Simulation summary

Within r²SCAN, Ag2Cu2Al in Immm, orthorhombic (-1.2% isotropic strain within the (100) plane) is found to have a mean atomic volume of 14.3 A^3/atom.
Within MACE-MPA-0 (machine-learned potential), Cs2SrSiO4 in P-3m1, trigonal is found to have a mean atomic volume of 18.4 A^3/atom.
Sr2AlTaO6 in P4/mmm (+1% uniaxial strain along [100]) was studied in GGA-PBEsol, where its mean atomic volume equals 12.0 A^3/atom.
Within GGA-PBE, Fe3Ni2 in P4/mmm (+1.2% biaxial strain in the (001) plane) is found to have a mean atomic volume of 11.5 A^3/atom.
Within HSE06@PBE, BeZnSeTe in Pmm2, orthorhombic (+2.4% isotropic strain within the (100) plane) is found to have a calculated band gap Eg of 1.92 eV.
ZnTe in F-43m was studied in PW91, where its mean atomic volume equals 29.2 A^3/atom. As measured, it has a volume of 28.08 Å³/atom (diffraction).
Within GGA-PBEsol, ScF3 in Pm-3m, cubic is found to have a mean atomic volume of 16.3 A^3/atom. When it is measured, the volume is 16.15 Å³/atom (300 K, diffraction).
W2MoReS8 in Pmm2 was studied in GFN1-xTB (tight binding) (remark: doubtful: it relaxed to a cell whose proportions differ from the given one's by over 8%; without LO-TO splitting), where its top zone-centre optical mode equals 439 cm^-1.